## GaYSc₆O₁₂ (R-3, #148)
GGA-PBEsol results
c44: 75.20 GPa
highest Gamma-point phonon wavenumber of the calculated cell: 640.2 1/cm
ΔH_mix relative to Sc₃YO₆ (R-3) and Sc₃GaO₆ (R-3): -19.64 meV/atom
Poisson's ratio (Hill): 0.316
polycrystalline P-wave velocity: 8.014 km/s
shear sound speed (polycrystalline): 4.159 km/s

## Cu2ZrSe3 (C2/m)
GGA-PBEsol results
remark: doubtful: the gap is so narrow that the bands may be inverted
directionally averaged hole effective mass (harmonic mean): 0.393 m₀

## orthorhombic PbCsBr₃ (Pnma, #62), ε_[001] = +1.6%, uniaxial
GGA-PBEsol results
minimum optical phonon frequency ω_min at the Γ point (imaginary modes negative): 18.02 1/cm
mean electronic dielectric constant ε∞: 4.058
direction-averaged n(0): 2.014

## Ba2CdAl2O6 (C2/m)
GGA-PBEsol results
electron effective mass m*: 0.34 m₀

## SnTiMg₂ (P4/mmm, #123)
HSE results
atomic volume: 19.6 A^3/atom

## Zn₃HgS₄ (Cm, #8), external pressure of 1 GPa
Stillinger-Weber (force field) results
minimum optical phonon frequency ω_min at the Γ point (imaginary modes negative): 69.63 1/cm

## Bi₃Sc₃Cd₃SeS₂ (Cm, #8)
PET-OMat-S (machine-learned potential) results
atomic volume: 32.9 A^3/atom

## La₄As₃Sb (Cmmm, #65)
HSE results
theoretical band gap: 0.00 eV

## Ag2ZnPbTe4 (I-42m), at 3 GPa
optPBE-vdW results
density of states within about 0.2 eV of the Fermi energy: 0.370 states/eV per atom

## AuAlS2 (C2/c), -1.5% biaxial strain in the (001) plane
GGA-PBEsol results
remark: doubtful
mean electronic dielectric constant ε∞: 9.147
direction-averaged n(0): 3.024

## Rb₂Cs₂OAt₂ (I4/mmm, #139)
r²SCAN+D3(BJ) results
theoretical minimum direct band gap: 1.348 eV

## TaAs (I4₁md, #109), +4.5% [001]/[110] shear strain
MACE-MPA-0 (machine-learned potential) results
minimum optical phonon frequency ω_min at the Γ point (imaginary modes negative): 108.8 1/cm

## 1:2 ordered perovskite Ta₂CaBa₃O₉
r²SCAN results
cell length a: 5.908 Å
c: 7.298 Å
D_calc: 7.212 g/cc
average distance from each atom to its closest neighbor: 2.182 Å
average distance from Ba to its 12 nearest neighbors: 2.966 Å
expt.: a = 5.903, c = 7.274 Å (powder, time-of-flight neutron diffraction)

## Hg₃Zn₃Se₅Te (P3m1, #156)
r²SCAN+SOC results
remark: doubtful: the gap is so narrow that the bands may be crossed or inverted
theoretical minimum direct band gap: 0.060 eV

## InAsS₄ (I-4, #82)
r²SCAN+D4 results
minimum optical phonon frequency ω_min at the Γ point (imaginary modes negative): 78.72 1/cm
mean electronic dielectric constant ε∞: 5.429
direction-averaged n(0): 2.330
double refraction (ne − no): 0.067

## InBa₃N (Pm-3m, #221)
TM results
density of states within about 0.4 eV of the Fermi energy: 1.266 states/eV per atom

## AuPtLaAg (R3m, #160)
HSE results
theoretical band gap: 0.00 eV

## GaInSe₂I₂ (Cm, #8), under biaxial strain of +0.75% in the (010) plane
r²SCAN results
theoretical minimum direct band gap: 1.494 eV

## Sn₂Rh₂Ba (I4/mmm, #139)
GGA-PBEsol results
remark: without LO-TO splitting
highest Γ-point phonon frequency: 223 1/cm

## Zn₂Hg₂CdTe₅ (I-4m2, #119)
HSE results
D_calc: 6.511 g/cc
average distance from each atom to its closest neighbor: 2.756 Å
cell length a: 4.512 Å
c: 32.13 Å
mean bond length between the Te site and its 4 nearest neighbours: 2.771 Å

## FeMnNb₄Ta₄ (Cmmm, #65), ε_[010] = +1.6%, uniaxial
r²SCAN results
remark: doubtful
E_strained − E_unstrained: 3.489 meV/atom

## Pb₂SnSiO₈ (C2/m, #12)
DFT-LDA results
remark: without LO-TO splitting
highest Γ-point phonon frequency: 737 1/cm

## Pb3Sn2SeTe4 (I4mm)
r²SCAN results
atomic volume: 33.1 A^3/atom

## Al₂Ga₃InAs₆ (P3m1, #156)
r²SCAN results
minimum optical phonon frequency ω_min at the Γ point (imaginary modes negative): 36.28 1/cm
mean phonon thermal conductivity κph at a temperature of 300 K: 22.12 W/(m·K)
lattice contribution to the thermal conductivity normal to the c axis at room temperature: 26.94 W/(m·K)
orientation-averaged phonon thermal conductivity at room temperature for isotopically pure material: 22.40 W/(m·K)